Computed values

According to DFT-PBEsol, Hf₃In [Pm3̄n] (under 6 GPa pressure) has a DOS near EF (about ±0.2 eV) of 0.820 states/eV per atom. According to r²SCAN+SOC, LaCd₂HgSi [I4mm] has a ΔEf of -0.4 eV/atom. According to rev-vdW-DF2, ZrW₃B₄ [Pmm2] (remark: doubtful: it includes the strain energy of another functional's geometry) has a ΔEf of -0.5 eV/atom. At the DFT-PBEsol level, Sc₂ZrCu₃ [P4/mmm] shows a resistivity–mean free path product in the basal plane of 9.239 10⁻¹⁶ Ω m², a ρλ product along [001] of 11.12 10⁻¹⁶ Ω m², a Hill-averaged Poisson ratio of 0.351, a speed of sound (longitudinal, polycrystalline) of 4.976 km/s, a transverse elastic wave velocity in the polycrystal of 2.386 km/s and a Debye temperature from elastic constants of 313.1 K. According to DFT-PBEsol, ScZnRhO4 [Imma] has a hole effective mass (harmonic mean over directions) of 1.813 m₀, a Voigt–Reuss–Hill shear modulus of 55.58 GPa, an aggregate Young's modulus Y (VRH) of 150.9 GPa, a Hill-averaged Poisson ratio of 0.358 and a speed of sound (longitudinal, polycrystalline) of 6.526 km/s. At the r²SCAN+SOC level, Sn6STe5 [P-3m1] (-4.5% biaxial strain in the (10-10) plane) shows a cell volume per atom of 29 A^3/atom. At the DFT-PBEsol level, cubic perovskite SrFeO₃ [Pm3̄m] ((110)-plane biaxial strain: +3%) (remark: without LO-TO splitting) shows a maximum zone-center phonon frequency (no LO-TO splitting) of 525 cm^-1. When unstrained SrFeO3 (cubic perovskite, Pm-3m) is measured, the highest zone-centre phonon is 559 cm⁻¹ (300 K, far-infrared ellipsometry). At the MACE-MPA-0 (machine-learned potential) level, TiCuAl [Imma] shows a lowest optical-branch frequency at the BZ center (negative for an imaginary mode) of 88.06 cm^-1.